Simulation summary

HSE06 hybrid DFT run on Mo₄SSeTe₁₄W₄ (P1, No. 1) (remark: doubtful: it includes the strain energy of another functional's geometry) finished: ΔH_mix relative to W₂Mo₂SeTe₇ (Cm) and W₂Mo₂STe₇ (Cm) = -0.565 meV/atom
optPBE-vdW run on Hf5Si3 (P63/mcm), Be substituting for Si, 1 in 12 finished: DOS near EF (about ±0.4 eV) = 0.513 states/eV per atom
PET-OMat-S (machine-learned potential) run on IrPZr (Pnma, No. 62) finished: lowest ω_opt(Γ) (< 0 if imaginary) = 80.16 cm-1
DFT (PBEsol) run on α-Po finished: V/N = 35.8 A^3/atom [experiment: volume = 37.43 Å³/atom (283 K, diffraction)]
r2SCAN-L run on Si₈Ta₂Ti₃Zr₃ (Pm, No. 6), neutral vacancy on the tantalum sublattice (site 2 of 2), 32-site supercell finished: DOS near EF (about ±0.4 eV) = 0.427 states/eV per atom
HSE06 hybrid DFT run on CsYZnTe3 (Cmcm), As substituting for Te (6-fold site), 1 in 18 finished: substitution energy = 2.24 eV
r2SCAN meta-GGA run on Ag₇Au₂ (P6̄2m, No. 189) finished: DOS near EF (about ±0.2 eV) = 0.238 states/eV per atom
DFT (PBEsol) run on Sc4RuAg3 (P4/mmm), (110) surface, 11.5 Å film finished: DOS near EF (about ±0.2 eV) = 0.901 states/eV per atom